Crystal; Space group; System; Method; Remark; Result; expt.
HfWO4; -; slab cut parallel to the (010) plane, film thickness ca. 10 Å, Miller indices {110} in the underlying tetragonal lattice, Se substitution at the outermost O positions; WC; -; density of states N(E) averaged over approximately E_F ± 0.2 eV 0.634 states/eV per atom; -
hcp Sc; P63/mmc; (10-10) surface, 11.5 Å film; DFT-PBE; -; E_vac − E_F 3.53 eV; Sc (P63/mmc): work function 3.5 eV
Hf3TiNb2N6(100); C2/m, #12; slab thickness = 20.0 Å; RPBE; -; E_vac − E_F 2.14 eV; -
CdMnSSe(11-20); R3m, #160; slab thickness = 7.6 Å; DFT-PBEsol; not the ground state; E_vac − E_F 4.45 eV; -
rock-salt BaS; Fm-3m; -; HSE06@PBE; -; computed E_g 3.11 eV; band gap 4.0 eV
ε-Ag3Sn; Pmmn; (100) surface, 9.6 Å film; PBE+D3; doubtful: it includes the strain energy of another functional's geometry; surface formation energy 1.00 J/m²; -
TaMo; -; (010) film, about 14 Å thick ({110} on the underlying cubic axes), with Ti for the outermost Ta; DFT-PBEsol; -; density of states N(E) averaged over approximately E_F ± 0.2 eV 0.992 states/eV per atom; -
InAl4GaN6; Cm, #8; -; DFT-PBE; -; V/N 11.6 Å^3/atom; -
B2 ScRu; -; -; DFT-r2SCAN; -; "density of states N(E) averaged over approximately E_F ± 0.2 eV 0.839 states/eV per atom; average band velocity magnitude at E_F 5.582 10⁵ m/s"; -
WC-type MoN; -; -; DFT-PBE; -; V/N 10.2 Å^3/atom; MoN (P63mc): volume 10.01 Å³/atom (diffraction)
chalcopyrite MgGeP2(110); -; slab thickness = 6.2 Å; DFT-PBEsol; -; ionization energy 5.12 eV; -
tetragonal WSi2; -; arsenic-for-silicon substitution (AsSi), As doping level: 25%; DFT-PBEsol; -; density of states N(E) averaged over approximately E_F ± 0.4 eV 0.271 states/eV per atom; -